1. ordered Hf0.5Ti0.5SeTe (space group #164), +1% uniaxial deformation along [11-20]: rVV10 volume 26.6 Å³ per atom
2. Ti2WC2Si (space group #187): HSE06 density of states within about 0.4 eV of the Fermi level 0.294 states/eV per atom
3. Al2PAsO8 (space group Cmmm): HSE06 volume 8.4 Å³ per atom
4. Ni2Al (space group #36): HISS lowest optical phonon at the zone centre (negative if imaginary) 90.00 cm⁻¹
5. BaSrAg2S2Se (space group #8), P = 1 GPa: r2SCAN longest distance from Se to its first shell of neighbours 3.219 Å, change in volume -2.047 %
6. CaFe2Al3 (space group #123), shear strain of +1.12% between the [110] and [001] directions: HSE06 computed band gap 0.00 eV
7. Ga4AlN2As3 (space group #160), biaxial ε∥ = -0.5%, (0001) plane: PBEsol density of states within about 0.2 eV of the Fermi level 0.121 states/eV per atom, energy relative to the unstrained cell 0.479 meV/atom, mean in-plane stress, positive in tension -0.871 GPa
8. scheelite-type silver pertechnetate: PBEsol elastic constant C33 73.03 GPa, elastic constant C44 9.14 GPa, Poisson's ratio (Hill average) 0.401, longitudinal speed of sound in a polycrystal 3.392 km/s, transverse speed of sound in a polycrystal 1.380 km/s, elastic Debye temperature 197.6 K
9. ordered In0.25Ga0.25Al0.5Sb0.75As0.25 (space group #8): PET-OMat-S (machine-learned potential) bulk modulus 48 GPa
10. BaAgAu2Zn (space group #119): PBEsol (remark: without LO-TO splitting) highest zone-center phonon 137 cm⁻¹
11. Mg3ZnO4 (space group C2/m), at 4.5 GPa: WC computed smallest direct gap 3.907 eV
12. Hf2NbN2 (space group #160): PBEsol resistivity from phonons at 300 K (in the basal plane) 70.05 μΩ cm, resistivity from phonons at 300 K (along c) 77.03 μΩ cm, electron-phonon coupling constant λ 0.506, electrons' mean free path at 300 K 3.732 nm
13. bixbyite In2O3 (space group Ia-3), -1.2% biaxial strain in the (001) plane: PET-OMAD-S+D3(BJ) (machine-learned potential) volume 12.8 Å³ per atom; vs experiment: unstrained In2O3 (Ia-3): volume = 12.94 Å³/atom (diffraction)
14. TePI (space group P3m1): r²SCAN+rVV10 computed band gap 0.91 eV
15. Heusler TiPd2Sn (space group #225): LDA volume 15.9 Å³ per atom
16. CuNbO3 (space group C2/m), +2.4% biaxial strain in the (001) plane: PET-OMAD-S+D3(BJ) (machine-learned potential) energy relative to the unstrained cell 4.855 meV/atom, mean in-plane stress, positive in tension 2.358 GPa
17. MgCu2Zn3 (space group Cmmm): HSE06 computed band gap 0.00 eV
18. ordered Ta0.25Nb0.75NO (space group #8): r²SCAN+D3(BJ) (remark: doubtful: it includes the strain energy of another functional's geometry) formation energy -1.98 eV per atom
19. CsSbSTe (space group #160): LDA elastic Debye temperature 201.1 K
20. NbW (space group #65), P = 7.5 GPa: r2SCAN volume 16.3 Å³ per atom
21. In2HfBr2I4 (space group #12): r2SCAN hole mass (harmonic mean over directions) 0.759 m_e
22. TiCo2Pt (space group P4/mmm), -2.25% biaxial strain in the (001) plane: PBEsol (remark: doubtful: the cells may be in different spin or electronic states, so their differences needn't come from the stated change) density of states within about 0.2 eV of the Fermi level 0.851 states/eV per atom, mean Fermi velocity 3.009 10⁵ m/s, largest spin moment on one atom 0.000 μB, energy relative to the unstrained cell 9.017 meV/atom, mean in-plane stress, positive in tension -9.597 GPa
23. RbPtO6I (space group #149): MACE-MPA-0 (machine-learned potential) lowest optical phonon at the zone centre (negative if imaginary) 59.80 cm⁻¹
24. VNbMo6 (space group #123): r2SCAN resistivity from phonons at 300 K (in the basal plane) 5.771 μΩ cm, resistivity from phonons at 300 K (along c) 5.711 μΩ cm, electron-phonon coupling constant λ 0.291, electrons' mean free path at 300 K 14.73 nm